DFT results

r2SCAN gives BaMgF2I2 (space group Cm) a computed smallest valence-to-conduction band gap at the same k-point of 3.053 eV.

HSEsol gives Mg6SeTe5 (space group Cm) a computed smallest valence-to-conduction band gap at the same k-point of 2.987 eV.

GLLB-SC predicts that a free-standing 2D crystal of MoS3 has a computed smallest valence-to-conduction band gap at the same k-point of 1.241 eV.

PBEsol+D3(BJ) gives beta-GaS (space group P63/mmc) a computed smallest valence-to-conduction band gap at the same k-point of 1.651 eV. Experimentally, it has a smallest direct gap of 2.92 eV (modulated reflectance at room temperature).

HSE06 gives a free-standing 2D crystal of Bi3SbTe6 a computed smallest valence-to-conduction band gap at the same k-point of 1.550 eV.

HSE06 predicts that CaAl2ZrO6 (space group R32) has a computed smallest valence-to-conduction band gap at the same k-point of 5.202 eV.

PBE gives GaAl2P3 (space group Cmc2_1) (Cmc21 chemical order, 33% hetero-pairs) a computed smallest valence-to-conduction band gap at the same k-point of 1.785 eV.

HSE06@PBE gives AgInClBr (space group Amm2) a computed smallest valence-to-conduction band gap at the same k-point of 2.705 eV.

PBEsol gives petedunnite (CaZnSi2O6) (under +2.25% shear between [100] and [010]) a computed smallest valence-to-conduction band gap at the same k-point of 4.236 eV.

PBEsol gives Y2InGaO6 (space group P-6m2) a computed smallest valence-to-conduction band gap at the same k-point of 2.672 eV.

PBE0 gives La4MgOS6 (space group P6_3mc) (+2% uniaxial strain parallel to [0001]) a computed smallest valence-to-conduction band gap at the same k-point of 4.645 eV.

TASK gives Li2ClBr (space group R-3m) (under +1.5% shear between [1-100] and [0001]) a computed smallest valence-to-conduction band gap at the same k-point of 8.039 eV.

PBE predicts that TlInZr2O6 (space group Amm2) has a computed smallest valence-to-conduction band gap at the same k-point of 3.118 eV.

RPBE predicts that LuGa2AlO6 (space group Cm) (under 3 GPa) has a computed smallest valence-to-conduction band gap at the same k-point of 2.815 eV.

vdW-DF-C09 gives I2O5 (space group P21/c) a computed smallest valence-to-conduction band gap at the same k-point of 2.626 eV.

PBE+D3(BJ) predicts that InGaS2 (space group P-6m2) (+3% uniaxial strain parallel to [0001]) has a computed smallest valence-to-conduction band gap at the same k-point of 1.240 eV.